Simulation summary

TiIrBi (F-43m) / HSE06 / calculated band gap Eg: 1.38 eV
CaRuRhP2 (P4/nmm) / r2SCAN / mass per unit volume: 6.40 g cm⁻³ / energy relative to competing phases: 33 meV atom⁻¹ / cohesive energy per atom: 5.15 eV per atom / DOS at EF: 0.45 per eV per atom
monoclinic NbRbO2Cl2 (P2_1/m), gap: HSE06, wavelength: 589, thickness: 500 / r2SCAN+rVV10 with independent particles and HSE06's gap / high-frequency dielectric constant ε∞ in the independent-particle approximation: 3.67
tetragonal Ni2TbP2 (I4/mmm) / r2SCAN / volume: 13.9 Å³/atom [experiment: volume 14.01 Å³/atom (diffraction)]
cubic LaTl2LiCl6 (Fm-3m) / r2SCAN, of the electrons alone, at long wavelengths / Δn: 0.000 / refr. index: 1.850
rhombohedral AlMg3N3 (R3m) / r2SCAN / volume: 11.8 Å³/atom
monoclinic Ni4Ge3P9 (Cm), no spin / r2SCAN / calculated band gap Eg: 0.00 eV
La2SnSe4 (I212121) / r2SCAN+rVV10 / min. optical phonon freq.: -20 1/cm / highest zone-centre vibrational frequency including the LO shift: 203 1/cm
orthorhombic perovskite RhTbO3 / r2SCAN (remark: 4f moments left out) / net magnetic moment μ: 0.00 μ_B/atom
orthorhombic ordered Na0.25Li0.75I (Pca2_1) / r2SCAN / E_form: -1.39 eV per atom
trigonal ordered K1.5Na0.5S2O3 (P-3m1) / HSE06 / high-frequency dielectric constant: 2.34 / lowest optical phonon frequency ω_opt(Γ): -55 1/cm / highest zone-centre vibrational frequency including the LO shift: 1195 1/cm
orthorhombic Ag11Yb3 (Amm2) / r2SCAN / E_form: -0.19 eV per atom